Computed values

With DFT (PBEsol), we obtain for OZn (+5.4% shear deformation between [0001] and [11-20]) an energy relative to the unstrained cell of 3.840 meV/atom and a shear stress of 1.937 GPa.
With DFT (PBEsol), we obtain for tetragonal Ga$_{2}$KNaTe$_{4}$ (space group I422) (remark: without LO-TO splitting) a highest zone-center phonon of 223 cm⁻¹.
Calculations on CdSnSeTe (space group Pmm2) with PBE+D3 yield a density of states within about 0.2 eV of the Fermi level of 0.137 states/eV per atom.
With DFT (PBE), we obtain for HfZr7N8 (space group I4/mmm) (-1% uniaxial strain along [100]) a density of states within about 0.4 eV of the Fermi level of 0.319 states/eV per atom, an energy relative to the unstrained cell of 2.154 meV/atom and a uniaxial stress, positive in tension of -5.576 GPa.
With LDA (VWN), we obtain for SnCdS2 (space group Cm) (on the lattice of SnZnS2) a calculated band gap of 0.58 eV.
Calculations on tetragonal GaIn$_{2}$N$_{4}$Y (space group I-4) with DFT (PBE) yield an electron effective mass of 0.24 electron masses.
Experiment gives GaInO3 (β-Ga2O3 type, C2/m) a band gap of 3.3 eV (approximate). Calculations on rhombohedral GaInO$_{3}$ (space group R32) with HSEsol yield a calculated smallest direct gap of 3.387 eV.
Calculations on triclinic AsO$_{5}$V (space group P-1) (under biaxial strain of +3% in the (001) plane, other dimensions fixed) with vdW-DF2 yield an electron effective mass of 3.10 electron masses.
Calculations on KLaSn2O6 (space group P4/mmm) (+2.4% biaxial strain in the (001) plane, other dimensions held) with PET-OMat-S (machine-learned potential) yield an energy relative to the unstrained cell of 15.33 meV/atom and a mean in-plane stress, positive in tension of 6.902 GPa.
With TPSS, we obtain for Zr2Ge2TeO (space group P4mm) (at 7.5 GPa) a calculated band gap of 0.00 eV.
With DFT (PBE), we obtain for monoclinic AsBi$_{4}$BrO$_{4}$ (space group C2/m) (at p = 1 GPa) a lattice constant a of 12.85 Å, a lattice constant b of 3.914 Å, a lattice constant c of 8.076 Å, a density of 8.921 g/cm³, a mean distance to the nearest neighbour of 2.444 Å and a shortest distance from Bi to its first shell of neighbours of 2.230 Å.
Calculations on monoclinic Al$_{4}$AsPSb$_{2}$ (space group Cm) (under biaxial strain of +2% in the (100) plane) with DFT (PBEsol) yield a lowest optical phonon at the zone centre (negative if imaginary) of 57.51 cm⁻¹.
Calculations on C1b CoMnSb with DFT (PBEsol) yield a lowest optical phonon at the zone centre (negative if imaginary) of 195.6 cm⁻¹.
Calculations on cubic Cd$_{2}$F$_{6}$Fe$_{2}$O (space group Fd-3m) with PBE+U yield a largest spin moment on one atom of 3.780 μB.
When O4PY (I41/amd) is measured, the highest zone-centre phonon is 1058 cm⁻¹ (Raman). With DFT (PBEsol), we obtain for xenotime O$_{4}$PY (space group I4$_{1}$/amd) (remark: without LO-TO splitting) a highest zone-center phonon of 1031 cm⁻¹.
With rev-vdW-DF2, we obtain for tetragonal AlBiO$_{3}$ (space group P4mm) (in the BiRuO$_{3}$ lattice) a calculated smallest direct gap of 1.750 eV.
With PBE0@PBE, we obtain for trigonal HgS$_{2}$Zn (space group P3m1) (at p = 1 GPa) a calculated band gap of 1.94 eV.
Calculations on CuSn2SbBr8 (space group P4mm) with hybrid DFT (HSE06) yield a calculated smallest direct gap of 1.553 eV.
With SevenNet-0+D3(BJ) (machine-learned potential), we obtain for tetragonal Al$_{2}$BiLaO$_{6}$ (space group I-42m) a lowest optical phonon at the zone centre (negative if imaginary) of -130.6 cm⁻¹.
With DFT (PBEsol), we obtain for orthorhombic GeSi$_{3}$Sn$_{2}$ (space group Imm2) (-2% axial strain in the [010] direction) a volume of 24.6 Å³ per atom.
In experiments on unstrained CSi (alpha, wurtzite, P63mc), the hole mass is 1 m_e (300 K). Calculations on 21R-CSi (under biaxial strain of -0.8% in the (10-10) plane) with WC yield a hole mass (harmonic mean over directions) of 0.649 m_e.
Calculations on rhombohedral Hf$_{3}$Mo$_{3}$Sn$_{2}$ (space group R32) (under biaxial strain of -2.4% in the (11-20) plane) with DFT (r2SCAN) yield a lattice constant c of 8.897 Å, a density of 12.01 g/cm³, a mean distance to the nearest neighbour of 2.693 Å, a shortest distance from Hf to its first shell of neighbours of 2.595 Å, a longest distance from Hf to its first shell of neighbours of 3.389 Å and a strain normal to the (11-20) plane of 2.561 %.
With DFT-LDA, we obtain for CuSnO2 (space group P4mm) (remark: doubtful: it relaxed to a cell whose proportions differ from the given one's by over 8%) an elastic constant C13 of 37.60 GPa, an elastic constant C33 of 33.32 GPa, an elastic constant C44 of 11.03 GPa and a Poisson's ratio (Hill average) of 0.305.
With DFT (PBE), we obtain for rhombohedral GaIn$_{2}$LuO$_{6}$ (space group R3) an electron effective mass of 0.23 electron masses.